At the PBEsol level, InGa2P2As [P3m1, #156] shows a calculated widest gap near the Fermi level of 0.558 eV and a calculated gap between filled and empty levels of 0.558 eV.

At the mBJ level, ScGaAl2Se6 [R3, #146] shows a calculated widest gap near the Fermi level of 1.451 eV and a calculated gap between filled and empty levels of 1.451 eV.

At the HSEsol level, scheelite-type strontium molybdate [I41/a, #88] shows a calculated widest gap near the Fermi level of 5.142 eV and a calculated gap between filled and empty levels of 5.142 eV.

According to PBE0@PBE, YF3 (yttrium trifluoride) [Pm-3m, #221] has a calculated widest gap near the Fermi level of 10.12 eV and a calculated gap between filled and empty levels of 10.12 eV.

At the HSE03 level, Li4NI [R-3m, #166] shows a calculated widest gap near the Fermi level of 2.432 eV and a calculated gap between filled and empty levels of 2.432 eV.

According to PBE0@PBE, a neutral O vacancy (next to 1 Nb and 1 Sb) in NbSbO5 [Cc] (28-atom cell) has a calculated widest gap near the Fermi level of 3.556 eV and a calculated gap between filled and empty levels of 3.556 eV.

At the rSCAN level, WMoS2Te2 [P3m1, #156] shows a calculated widest gap near the Fermi level of 0.273 eV and a calculated gap between filled and empty levels of 0.273 eV.

According to LDA, the point defect Cl(S) (site 1 of 4) in InGa3S4 [P3m1, #156] (1 out of 16) (remark: doubtful: the moment doesn't fit the electron count, so bands are partly filled on this k-mesh) has a calculated widest gap near the Fermi level of 0.577 eV and a calculated gap between filled and empty levels of 0.000 eV.

Experiment gives In2O3 (R-3c) an optical gap of 3.7 eV (corundum (α)). According to PBE0, corundum-type In2O3 [R-3c] has a calculated widest gap near the Fermi level of 3.421 eV and a calculated gap between filled and empty levels of 3.421 eV.

At the r2SCAN level, the neutral point defect H(i) in MnS (manganese(II) sulfide) [R-3m, #166] (supercell of 28 atoms) shows a calculated widest gap near the Fermi level of 1.414 eV and a calculated gap between filled and empty levels of 1.414 eV.

According to HSE06@PBE, Al4AsSb3 [I-42m] has a calculated widest gap near the Fermi level of 1.641 eV and a calculated gap between filled and empty levels of 1.641 eV.

According to HSE06@PBE, the neutral point defect Sn(Si) (site 1 of 7) in SnGe4Si7 [P1, #1] (supercell of 24 atoms) has a calculated widest gap near the Fermi level of 0.763 eV and a calculated gap between filled and empty levels of 0.763 eV.

As measured, SnO2 (P42/mnm) has a band gap of 3.5 eV (n-type electrode). According to HSE06@PBE, rutile stannic oxide [P42/mnm, #136] has a calculated widest gap near the Fermi level of 2.349 eV and a calculated gap between filled and empty levels of 2.349 eV.

Experimentally, GaAl2N3 (alloy, P63mc) has a band gap of 4.87 eV (film, optical transmittance and reflectance). According to LDA, the point defect O(N) (site 5 of 6) in GaAl2N3 [P3m1, #156] (1 out of 24) has a calculated widest gap near the Fermi level of 2.364 eV and a calculated gap between filled and empty levels of 0.000 eV.

According to HSE03, Ge substituting for Bi in In2Al2P3Bi [Pm] (1 in 4) (remark: doubtful) has a calculated widest gap near the Fermi level of 0.378 eV, a net spin moment of the cell of 0.000 μB and a largest spin moment on one atom of 0.000 μB.

At the PBE level, CsRbZrCl6 [F-43m] shows a calculated widest gap near the Fermi level of 3.659 eV and a calculated gap between filled and empty levels of 3.659 eV.

At the SCAN level, GeSi5N8 [I-4, #82] shows a calculated widest gap near the Fermi level of 4.202 eV and a calculated gap between filled and empty levels of 4.202 eV.

According to PBEsol, the point defect Bi(Mg) (4-fold site) in Mg2Sn3O8 [P63mc, #186] (1 out of 4) has a calculated widest gap near the Fermi level of 1.100 eV and a calculated gap between filled and empty levels of 0.000 eV.

According to LDA+U, manganese(II) titanate-II has a calculated widest gap near the Fermi level of 1.756 eV and a calculated gap between filled and empty levels of 1.756 eV.

At the PBE level, Mg2Zr3O8 [P63mc, #186] shows a calculated widest gap near the Fermi level of 4.063 eV and a calculated gap between filled and empty levels of 4.063 eV.

At the LDA level, InAl3O6 [R3, #146] shows a calculated widest gap near the Fermi level of 3.730 eV and a calculated gap between filled and empty levels of 3.730 eV.

At the PBEsol level, a neutral O interstitial in GeSi3O8 [C2] (24-atom cell) shows a calculated widest gap near the Fermi level of 3.890 eV and a calculated gap between filled and empty levels of 3.890 eV.

According to PBEsol0, the point defect Se(P) in Al3PSb2 [I-4m2, #119] (1 out of 5) (remark: doubtful: the moment doesn't fit the electron count, so bands are partly filled on this k-mesh) has a calculated widest gap near the Fermi level of 1.317 eV, a calculated gap between filled and empty levels of 0.000 eV, a net spin moment of the cell of 0.748 μB and a largest spin moment on one atom of 0.022 μB.

According to HSE06@PBE, the neutral point defect V(Te) (next to 3 Cd and 1 Mg) in MgCdTe2 [R3m, #160] (supercell of 28 atoms) has a calculated widest gap near the Fermi level of 2.054 eV and a calculated gap between filled and empty levels of 2.054 eV.

At the revTPSS level, the neutral point defect V(Te) (site 2 of 3) in Sb2As2Se3Te3 [Cm, #8] (supercell of 30 atoms) shows a calculated widest gap near the Fermi level of 0.258 eV and a calculated gap between filled and empty levels of 0.258 eV.

Measurements on undoped SnS2 (4-layer polytype, P63mc) find a band gap of 2.22 eV (optical absorption). At the PBE+D3(BJ) level, the point defect Se(S) (site 1 of 2) in 4H-tin(IV) sulfide (1 out of 16) shows a calculated widest gap near the Fermi level of 0.994 eV and a calculated gap between filled and empty levels of 0.994 eV.

According to SCAN, a neutral Hf vacancy (next to 4 S and 2 Se) in a sheet of HfSSe (27-atom cell) has a calculated widest gap near the Fermi level of 1.690 eV and a calculated gap between filled and empty levels of 1.690 eV.

According to PBE+D3(BJ), the point defect Ga(Zn) (site 2 of 4) in Mg3Zn5O8 [Cm, #8] (1 out of 10) has a calculated widest gap near the Fermi level of 1.464 eV and a calculated gap between filled and empty levels of 0.000 eV.

At the PBE level, a neutral Pb interstitial in MgPbZr2S6 [Pm] (30-atom cell) shows a calculated widest gap near the Fermi level of 0.752 eV and a calculated gap between filled and empty levels of 0.452 eV.

As measured, MoSSe (P3m1) has an optical gap of 1.68 eV (film, 1 layer, photoluminescence). According to HSE06, MoSSe [P-6m2, #187] has a calculated widest gap near the Fermi level of 1.070 eV and a calculated gap between filled and empty levels of 1.070 eV.

In experiments on Si3N4 (amorphous), the band gap is 5.0 eV (approximate value). At the HSE06 level, beta-silicon nitride shows a calculated widest gap near the Fermi level of 5.777 eV and a calculated gap between filled and empty levels of 5.777 eV.

When undoped BeSe (F-43m) is measured, the band gap is 4.2 eV. According to HSEsol, the neutral point defect Se(i) in B3 beryllium selenide (supercell of 54 atoms) has a calculated widest gap near the Fermi level of 2.585 eV and a calculated gap between filled and empty levels of 2.585 eV.